First-principles data

crystal	space group	case	measured	theory	result
GaInTl2Te4	#121	-	-	r2SCAN	magnetic moment 0.00 Bohr magnetons per atom
IrCr3O8	#65	double counting: following, kelvin: 600	-	PBEsol+DMFT at 600 K, paramagnetic	DMFT gap in the paramagnetic phase 0.0 eV; maximum persistent local moment μ_loc (one Cartesian component, paramagnetic DMFT) 2.7 Bohr magnetons; maximum DMFT instantaneous local moment √⟨m_z²⟩ 2.94 Bohr magnetons
Ba3TaVO8	P-3	-	-	HSE06	calculated direct band gap 5.22 eV
LuPt2Sn2	P63/mmc	-	-	r2SCAN	magnetic moment 0.00 Bohr magnetons per atom
MnKO2	#11	-	-	r2SCAN+U+rVV10	mass per unit volume 3.99 g cm⁻³; energy above the lowest-energy combination of other phases 7 meV/atom
ZrHoS2	#194	-	-	PBE	mass per unit volume 6.86 g cm⁻³; energy above the lowest-energy combination of other phases 107 meV/atom; density of states at the Fermi level 0.52 per eV per atom
InPO4·H2O	P-1	-	volume = 10.28 Å³/atom (diffraction)	PBE	volume 10.8 A^3/atom
MnB2O4	I-42d	-	-	r2SCAN+U	calculated direct band gap 4.09 eV